Computed values

At the r²SCAN+rVV10 level, TlCrSnS4 (space group Pm, monoclinic) (remark: without scattering by spins) shows a phononic thermal conductivity κ_ph parallel to the crystallographic a axis at 300 K from the BTE at the r2SCAN level of 2.53 W m-1 K-1, a BTE-calculated b-direction phonon thermal conductivity κ_ph at 300 K in r2SCAN of 5.12 W m-1 K-1, a κ_ph ∥ c (300 K, BTE, r2SCAN) of 0.95 W m-1 K-1, an average lattice thermal conductivity κ_L at 300 K without isotope scattering (Boltzmann transport equation, r2SCAN) of 2.87 W m-1 K-1 and a lattice thermal conductivity along the most conductive direction at 300 K (BTE, r2SCAN) of 5.12 W m-1 K-1.
According to DFT (r2SCAN), ScAsTe (space group Pnma) has a phononic thermal conductivity κ_ph parallel to the crystallographic a axis at 300 K from the BTE at the r2SCAN level of 4.34 W m-1 K-1, a BTE-calculated b-direction phonon thermal conductivity κ_ph at 300 K in r2SCAN of 5.76 W m-1 K-1, a κ_ph ∥ c (300 K, BTE, r2SCAN) of 3.39 W m-1 K-1, a r2SCAN BTE mean free path Λ_50 at 50% thermal conductivity accumulation at 300 K of 27.4 nm, an average lattice thermal conductivity κ_L at 300 K without isotope scattering (Boltzmann transport equation, r2SCAN) of 4.55 W m-1 K-1 and a proportion of heat-carrying phonon scattering due to four-phonon interactions in an r2SCAN BTE calculation at 300 K of 4.1 %.
According to DFT (r2SCAN), BeGeN2 (space group Pna21, orthorhombic) has a phononic thermal conductivity κ_ph parallel to the crystallographic a axis at 300 K from the BTE at the r2SCAN level of 65.23 W m-1 K-1, a BTE-calculated b-direction phonon thermal conductivity κ_ph at 300 K in r2SCAN of 68.83 W m-1 K-1, a κ_ph ∥ c (300 K, BTE, r2SCAN) of 67.67 W m-1 K-1, a r2SCAN BTE mean free path Λ_50 at 50% thermal conductivity accumulation at 300 K of 293.8 nm, an average lattice thermal conductivity κ_L at 300 K without isotope scattering (Boltzmann transport equation, r2SCAN) of 78.83 W m-1 K-1 and a proportion of heat-carrying phonon scattering due to four-phonon interactions in an r2SCAN BTE calculation at 300 K of 1.0 %.
According to DFT (r2SCAN), BaGeTeO6 (space group P312) has a phononic thermal conductivity κ_ph parallel to the crystallographic a axis at 300 K from the BTE at the r2SCAN level of 10.10 W m-1 K-1, a BTE-calculated b-direction phonon thermal conductivity κ_ph at 300 K in r2SCAN of 10.10 W m-1 K-1, a κ_ph ∥ c (300 K, BTE, r2SCAN) of 4.61 W m-1 K-1, a r2SCAN BTE mean free path Λ_50 at 50% thermal conductivity accumulation at 300 K of 27.9 nm, an average lattice thermal conductivity κ_L at 300 K without isotope scattering (Boltzmann transport equation, r2SCAN) of 8.42 W m-1 K-1 and a proportion of heat-carrying phonon scattering due to four-phonon interactions in an r2SCAN BTE calculation at 300 K of 5.5 %.
According to DFT (r2SCAN), SrAu2O4 (space group I41/a, tetragonal) has a phononic thermal conductivity κ_ph parallel to the crystallographic a axis at 300 K from the BTE at the r2SCAN level of 13.64 W m-1 K-1, a BTE-calculated b-direction phonon thermal conductivity κ_ph at 300 K in r2SCAN of 13.64 W m-1 K-1, a κ_ph ∥ c (300 K, BTE, r2SCAN) of 16.78 W m-1 K-1, a r2SCAN BTE mean free path Λ_50 at 50% thermal conductivity accumulation at 300 K of 82.1 nm, an average lattice thermal conductivity κ_L at 300 K without isotope scattering (Boltzmann transport equation, r2SCAN) of 14.71 W m-1 K-1 and a proportion of heat-carrying phonon scattering due to four-phonon interactions in an r2SCAN BTE calculation at 300 K of 4.9 %.
At the DFT (r2SCAN) level, corundum-type Mg4Nb2O9 shows a phononic thermal conductivity κ_ph parallel to the crystallographic a axis at 300 K from the BTE at the r2SCAN level of 7.43 W m-1 K-1, a BTE-calculated b-direction phonon thermal conductivity κ_ph at 300 K in r2SCAN of 7.43 W m-1 K-1, a κ_ph ∥ c (300 K, BTE, r2SCAN) of 7.99 W m-1 K-1, a r2SCAN BTE mean free path Λ_50 at 50% thermal conductivity accumulation at 300 K of 49.0 nm, an average lattice thermal conductivity κ_L at 300 K without isotope scattering (Boltzmann transport equation, r2SCAN) of 7.68 W m-1 K-1 and a proportion of heat-carrying phonon scattering due to four-phonon interactions in an r2SCAN BTE calculation at 300 K of 5.0 %.
According to DFT (r2SCAN), CuMg2GaSe4 (space group I-42m) has a phononic thermal conductivity κ_ph parallel to the crystallographic a axis at 300 K from the BTE at the r2SCAN level of 5.91 W m-1 K-1, a BTE-calculated b-direction phonon thermal conductivity κ_ph at 300 K in r2SCAN of 5.91 W m-1 K-1, a κ_ph ∥ c (300 K, BTE, r2SCAN) of 5.49 W m-1 K-1, a r2SCAN BTE mean free path Λ_50 at 50% thermal conductivity accumulation at 300 K of 95.0 nm, an average lattice thermal conductivity κ_L at 300 K without isotope scattering (Boltzmann transport equation, r2SCAN) of 5.88 W m-1 K-1 and a proportion of heat-carrying phonon scattering due to four-phonon interactions in an r2SCAN BTE calculation at 300 K of 17.0 %.
According to r²SCAN+rVV10, ullmannite-type BiIrSe has a phononic thermal conductivity κ_ph parallel to the crystallographic a axis at 300 K from the BTE at the r2SCAN level of 13.93 W m-1 K-1, a BTE-calculated b-direction phonon thermal conductivity κ_ph at 300 K in r2SCAN of 13.93 W m-1 K-1, a κ_ph ∥ c (300 K, BTE, r2SCAN) of 13.93 W m-1 K-1, a r2SCAN BTE mean free path Λ_50 at 50% thermal conductivity accumulation at 300 K of 129.6 nm, an average lattice thermal conductivity κ_L at 300 K without isotope scattering (Boltzmann transport equation, r2SCAN) of 14.03 W m-1 K-1 and a proportion of heat-carrying phonon scattering due to four-phonon interactions in an r2SCAN BTE calculation at 300 K of 2.6 %.
At the DFT (r2SCAN) level, Sr2GeO4 (strontium orthogermanate) (space group P21/c, monoclinic) shows a phononic thermal conductivity κ_ph parallel to the crystallographic a axis at 300 K from the BTE at the r2SCAN level of 1.76 W m-1 K-1, a BTE-calculated b-direction phonon thermal conductivity κ_ph at 300 K in r2SCAN of 2.48 W m-1 K-1, a κ_ph ∥ c (300 K, BTE, r2SCAN) of 1.80 W m-1 K-1, a r2SCAN BTE mean free path Λ_50 at 50% thermal conductivity accumulation at 300 K of 14.5 nm, an average lattice thermal conductivity κ_L at 300 K without isotope scattering (Boltzmann transport equation, r2SCAN) of 2.00 W m-1 K-1 and a proportion of heat-carrying phonon scattering due to four-phonon interactions in an r2SCAN BTE calculation at 300 K of 10.3 %.
According to DFT (r2SCAN), Ag2CdGeTe4 (space group I-4, tetragonal) has a phononic thermal conductivity κ_ph parallel to the crystallographic a axis at 300 K from the BTE at the r2SCAN level of 1.08 W m-1 K-1, a BTE-calculated b-direction phonon thermal conductivity κ_ph at 300 K in r2SCAN of 1.08 W m-1 K-1, a κ_ph ∥ c (300 K, BTE, r2SCAN) of 1.11 W m-1 K-1, a r2SCAN BTE mean free path Λ_50 at 50% thermal conductivity accumulation at 300 K of 61.5 nm, an average lattice thermal conductivity κ_L at 300 K without isotope scattering (Boltzmann transport equation, r2SCAN) of 1.10 W m-1 K-1 and a proportion of heat-carrying phonon scattering due to four-phonon interactions in an r2SCAN BTE calculation at 300 K of 27.0 %.
At the DFT (r2SCAN) level, RuSn (space group P213, cubic) shows a phononic thermal conductivity κ_ph parallel to the crystallographic a axis at 300 K from the BTE at the r2SCAN level of 5.02 W m-1 K-1, a BTE-calculated b-direction phonon thermal conductivity κ_ph at 300 K in r2SCAN of 5.02 W m-1 K-1, a κ_ph ∥ c (300 K, BTE, r2SCAN) of 5.02 W m-1 K-1, a r2SCAN BTE mean free path Λ_50 at 50% thermal conductivity accumulation at 300 K of 20.6 nm, an average lattice thermal conductivity κ_L at 300 K without isotope scattering (Boltzmann transport equation, r2SCAN) of 5.17 W m-1 K-1 and a proportion of heat-carrying phonon scattering due to four-phonon interactions in an r2SCAN BTE calculation at 300 K of 5.0 %.
According to DFT (r2SCAN), half-Heusler NdPdBi has a phononic thermal conductivity κ_ph parallel to the crystallographic a axis at 300 K from the BTE at the r2SCAN level of 4.74 W m-1 K-1, a BTE-calculated b-direction phonon thermal conductivity κ_ph at 300 K in r2SCAN of 4.74 W m-1 K-1, a κ_ph ∥ c (300 K, BTE, r2SCAN) of 4.74 W m-1 K-1, a r2SCAN BTE mean free path Λ_50 at 50% thermal conductivity accumulation at 300 K of 28.0 nm, an average lattice thermal conductivity κ_L at 300 K without isotope scattering (Boltzmann transport equation, r2SCAN) of 4.80 W m-1 K-1 and a proportion of heat-carrying phonon scattering due to four-phonon interactions in an r2SCAN BTE calculation at 300 K of 9.7 %.
At the DFT (r2SCAN) level, pyrite-type ruthenium diselenide shows a phononic thermal conductivity κ_ph parallel to the crystallographic a axis at 300 K from the BTE at the r2SCAN level of 22.23 W m-1 K-1, a BTE-calculated b-direction phonon thermal conductivity κ_ph at 300 K in r2SCAN of 22.23 W m-1 K-1, a κ_ph ∥ c (300 K, BTE, r2SCAN) of 22.23 W m-1 K-1, a r2SCAN BTE mean free path Λ_50 at 50% thermal conductivity accumulation at 300 K of 55.9 nm, an average lattice thermal conductivity κ_L at 300 K without isotope scattering (Boltzmann transport equation, r2SCAN) of 26.86 W m-1 K-1 and a proportion of heat-carrying phonon scattering due to four-phonon interactions in an r2SCAN BTE calculation at 300 K of 4.9 %.
At the r²SCAN+rVV10 level, In4GeSb2Te (space group I-42m, tetragonal) shows a phononic thermal conductivity κ_ph parallel to the crystallographic a axis at 300 K from the BTE at the r2SCAN level of 6.33 W m-1 K-1, a BTE-calculated b-direction phonon thermal conductivity κ_ph at 300 K in r2SCAN of 6.33 W m-1 K-1, a κ_ph ∥ c (300 K, BTE, r2SCAN) of 5.72 W m-1 K-1, a r2SCAN BTE mean free path Λ_50 at 50% thermal conductivity accumulation at 300 K of 140.1 nm, an average lattice thermal conductivity κ_L at 300 K without isotope scattering (Boltzmann transport equation, r2SCAN) of 6.16 W m-1 K-1 and a proportion of heat-carrying phonon scattering due to four-phonon interactions in an r2SCAN BTE calculation at 300 K of 19.8 %.
At the DFT (r2SCAN) level, PbAl2O4 (space group Ama2) shows a phononic thermal conductivity κ_ph parallel to the crystallographic a axis at 300 K from the BTE at the r2SCAN level of 2.05 W m-1 K-1, a BTE-calculated b-direction phonon thermal conductivity κ_ph at 300 K in r2SCAN of 2.75 W m-1 K-1, a κ_ph ∥ c (300 K, BTE, r2SCAN) of 1.83 W m-1 K-1, a r2SCAN BTE mean free path Λ_50 at 50% thermal conductivity accumulation at 300 K of 2.4 nm, an average lattice thermal conductivity κ_L at 300 K without isotope scattering (Boltzmann transport equation, r2SCAN) of 2.21 W m-1 K-1 and a proportion of heat-carrying phonon scattering due to four-phonon interactions in an r2SCAN BTE calculation at 300 K of 22.1 %.
According to DFT (r2SCAN), DyAlO3 (space group Pnma) has a phononic thermal conductivity κ_ph parallel to the crystallographic a axis at 300 K from the BTE at the r2SCAN level of 9.68 W m-1 K-1, a BTE-calculated b-direction phonon thermal conductivity κ_ph at 300 K in r2SCAN of 12.34 W m-1 K-1, a κ_ph ∥ c (300 K, BTE, r2SCAN) of 11.86 W m-1 K-1, a r2SCAN BTE mean free path Λ_50 at 50% thermal conductivity accumulation at 300 K of 91.8 nm, an average lattice thermal conductivity κ_L at 300 K without isotope scattering (Boltzmann transport equation, r2SCAN) of 11.38 W m-1 K-1 and a proportion of heat-carrying phonon scattering due to four-phonon interactions in an r2SCAN BTE calculation at 300 K of 4.9 %.
According to r²SCAN+rVV10, Mg4CdTe5 (space group P3m1) has a phononic thermal conductivity κ_ph parallel to the crystallographic a axis at 300 K from the BTE at the r2SCAN level of 6.63 W m-1 K-1, a BTE-calculated b-direction phonon thermal conductivity κ_ph at 300 K in r2SCAN of 6.63 W m-1 K-1, a κ_ph ∥ c (300 K, BTE, r2SCAN) of 3.95 W m-1 K-1, a r2SCAN BTE mean free path Λ_50 at 50% thermal conductivity accumulation at 300 K of 74.5 nm, an average lattice thermal conductivity κ_L at 300 K without isotope scattering (Boltzmann transport equation, r2SCAN) of 5.94 W m-1 K-1 and a proportion of heat-carrying phonon scattering due to four-phonon interactions in an r2SCAN BTE calculation at 300 K of 20.2 %.
At the DFT (r2SCAN) level, Gd3GaO6 (space group Cmc21, orthorhombic) (remark: without scattering by spins) shows a phononic thermal conductivity κ_ph parallel to the crystallographic a axis at 300 K from the BTE at the r2SCAN level of 4.83 W m-1 K-1, a BTE-calculated b-direction phonon thermal conductivity κ_ph at 300 K in r2SCAN of 4.05 W m-1 K-1, a κ_ph ∥ c (300 K, BTE, r2SCAN) of 6.14 W m-1 K-1, an average lattice thermal conductivity κ_L at 300 K without isotope scattering (Boltzmann transport equation, r2SCAN) of 5.03 W m-1 K-1 and a lattice thermal conductivity along the most conductive direction at 300 K (BTE, r2SCAN) of 6.14 W m-1 K-1. When it is measured, the thermal conductivity is 3.2 W/(m K) (polycrystal, 98% dense, 295 K, laser flash).
According to DFT (r2SCAN), AgCuInGaTe4 (space group I-4, tetragonal) has a phononic thermal conductivity κ_ph parallel to the crystallographic a axis at 300 K from the BTE at the r2SCAN level of 3.70 W m-1 K-1, a BTE-calculated b-direction phonon thermal conductivity κ_ph at 300 K in r2SCAN of 3.70 W m-1 K-1, a κ_ph ∥ c (300 K, BTE, r2SCAN) of 3.43 W m-1 K-1, a r2SCAN BTE mean free path Λ_50 at 50% thermal conductivity accumulation at 300 K of 126.2 nm, an average lattice thermal conductivity κ_L at 300 K without isotope scattering (Boltzmann transport equation, r2SCAN) of 3.63 W m-1 K-1 and a proportion of heat-carrying phonon scattering due to four-phonon interactions in an r2SCAN BTE calculation at 300 K of 19.3 %.
At the r²SCAN+rVV10 level, zinc-blende ZnS (space group F-43m) shows a phononic thermal conductivity κ_ph parallel to the crystallographic a axis at 300 K from the BTE at the r2SCAN level of 38.64 W m-1 K-1, a BTE-calculated b-direction phonon thermal conductivity κ_ph at 300 K in r2SCAN of 38.64 W m-1 K-1, a κ_ph ∥ c (300 K, BTE, r2SCAN) of 38.64 W m-1 K-1, a r2SCAN BTE mean free path Λ_50 at 50% thermal conductivity accumulation at 300 K of 303.4 nm, an average lattice thermal conductivity κ_L at 300 K without isotope scattering (Boltzmann transport equation, r2SCAN) of 44.46 W m-1 K-1 and a proportion of heat-carrying phonon scattering due to four-phonon interactions in an r2SCAN BTE calculation at 300 K of 20.4 %. In the lab, ZnS (F-43m) shows a thermal conductivity of 27 W/(m K) (300 K) and a thermal conductivity of 26.6 W/(m K) (sphalerite).
At the DFT (r2SCAN) level, Ca4BiI5 (space group C2/m, monoclinic) shows a phononic thermal conductivity κ_ph parallel to the crystallographic a axis at 300 K from the BTE at the r2SCAN level of 0.84 W m-1 K-1, a BTE-calculated b-direction phonon thermal conductivity κ_ph at 300 K in r2SCAN of 1.59 W m-1 K-1, a κ_ph ∥ c (300 K, BTE, r2SCAN) of 0.58 W m-1 K-1, a r2SCAN BTE mean free path Λ_50 at 50% thermal conductivity accumulation at 300 K of 14.2 nm, an average lattice thermal conductivity κ_L at 300 K without isotope scattering (Boltzmann transport equation, r2SCAN) of 0.99 W m-1 K-1 and a proportion of heat-carrying phonon scattering due to four-phonon interactions in an r2SCAN BTE calculation at 300 K of 15.1 %.
At the DFT (r2SCAN) level, chalcopyrite ZnGeAs2 (space group I-42d) shows a phononic thermal conductivity κ_ph parallel to the crystallographic a axis at 300 K from the BTE at the r2SCAN level of 19.30 W m-1 K-1, a BTE-calculated b-direction phonon thermal conductivity κ_ph at 300 K in r2SCAN of 19.30 W m-1 K-1, a κ_ph ∥ c (300 K, BTE, r2SCAN) of 20.18 W m-1 K-1, a r2SCAN BTE mean free path Λ_50 at 50% thermal conductivity accumulation at 300 K of 209.9 nm, an average lattice thermal conductivity κ_L at 300 K without isotope scattering (Boltzmann transport equation, r2SCAN) of 20.21 W m-1 K-1 and a proportion of heat-carrying phonon scattering due to four-phonon interactions in an r2SCAN BTE calculation at 300 K of 8.0 %. In experiments on it, the thermal conductivity is 0.11 W/(cm K) (300 K) and the thermal conductivity is 0.114 W/(cm K), or 11.4 W/(m K) (chalcopyrite).
At the DFT (r2SCAN) level, K2HgSnSe4 (space group I-42m, tetragonal) shows a phononic thermal conductivity κ_ph parallel to the crystallographic a axis at 300 K from the BTE at the r2SCAN level of 0.44 W m-1 K-1, a BTE-calculated b-direction phonon thermal conductivity κ_ph at 300 K in r2SCAN of 0.44 W m-1 K-1, a κ_ph ∥ c (300 K, BTE, r2SCAN) of 1.15 W m-1 K-1, a r2SCAN BTE mean free path Λ_50 at 50% thermal conductivity accumulation at 300 K of 8.2 nm, an average lattice thermal conductivity κ_L at 300 K without isotope scattering (Boltzmann transport equation, r2SCAN) of 0.69 W m-1 K-1 and a proportion of heat-carrying phonon scattering due to four-phonon interactions in an r2SCAN BTE calculation at 300 K of 18.0 %.
At the r²SCAN+rVV10 level, Ba2VBr6 (space group P21/c) (remark: without scattering by spins) shows a phononic thermal conductivity κ_ph parallel to the crystallographic a axis at 300 K from the BTE at the r2SCAN level of 0.68 W m-1 K-1, a BTE-calculated b-direction phonon thermal conductivity κ_ph at 300 K in r2SCAN of 0.78 W m-1 K-1, a κ_ph ∥ c (300 K, BTE, r2SCAN) of 0.80 W m-1 K-1, an average lattice thermal conductivity κ_L at 300 K without isotope scattering (Boltzmann transport equation, r2SCAN) of 0.80 W m-1 K-1 and a lattice thermal conductivity along the most conductive direction at 300 K (BTE, r2SCAN) of 0.96 W m-1 K-1.